crystal & symmetry & method & remark & result & expt. \\
\hline
Cl$_4$TiV & P2/c, #13 & r2SCAN+rVV10 & the magnetic order is undecided & largest local moment 2.40 μ_B; saturation magnetisation μ_0M_s 0.09 T; energy of the lowest non-ferromagnetic order relative to the ferromagnetic state -73 meV per magnetic atom & - \\
Cr$_2$Mo$_5$O$_{12}$Y & R3, #146 & r2SCAN+U & - & ΔE$_f$ -2.26 eV atom⁻¹ & - \\
AlAs$_3$Mn$_3$ & Cm, #8 & r2SCAN+rVV10 & the magnetic order is undecided & magnetization M 0.71 Bohr magnetons per atom & - \\
Y2Zn2Se5 & P42/nmc & r2SCAN+rVV10 & - & ΔE$_f$ -1.56 eV atom⁻¹ & - \\
CaHfSe$_6$Y$_2$ & Fdd2, #43 & r²SCAN & - & density ρ 5.19 g cm⁻³; energy above the convex hull of competing phases 49 meV atom⁻¹; E$_{coh}$ 5.17 eV atom⁻¹ & - \\
Cd$_2$N$_3$Ta & Cmc2$_1$, #36 & r2SCANh & - & cell volume per atom 15.3 Å^3/atom & - \\
AlN$_5$Ni$_2$Zr$_2$ & Cm, #8 & r²SCAN & - & ΔE$_f$ -1.01 eV atom⁻¹ & - \\
BOV$_3$ & Cmcm, #63 & r²SCAN & - & shear elastic modulus 154 GPa; Young's modulus E 386 GPa & - \\
F$_2$SeV & R-3m, #166 & r2SCAN+U+rVV10 & the magnetic order is undecided & largest local moment 2.29 μ_B; saturation magnetisation μ_0M_s 0.55 T; absolute DOS spin polarization at E$_F$ 0.00 %; energy of the lowest non-ferromagnetic order relative to the ferromagnetic state 0.0 meV per magnetic atom & - \\
rock-salt LaSb & - & r2SCAN+rVV10 & - & cell volume per atom 34.8 Å^3/atom & volume 33.93 Å³/atom (diffraction) \\
MnN$_2$ & Pa-3, #205 & r²SCAN & - & bulk elastic modulus 192 GPa & - \\
As$_3$V$_4$ & Cmcm, #63 & PBEsol & - & cell volume per atom 14.3 Å^3/atom & As3V4 (C2/m): volume 15.09 Å³/atom (diffraction) \\
Al$_3$InN$_4$ & Pc, #7 & r²SCAN & - & magnetization M 0.00 Bohr magnetons per atom & - \\
IrSe$_4$Ta & Pmn2$_1$, #31 & r2SCAN+rVV10 & - & cell volume per atom 21.9 Å^3/atom & - \\
Pd7B3 & P63mc & r²SCAN & - & density ρ 10.47 g cm⁻³; energy above the convex hull of competing phases 26 meV atom⁻¹; E$_{coh}$ 4.97 eV atom⁻¹; density of states at the Fermi level 0.35 per eV per atom & - \\
Al$_3$Se$_6$Y & P2$_1$/m, #11 & r2SCAN+rVV10 & - & cell volume per atom 26.1 Å^3/atom & - \\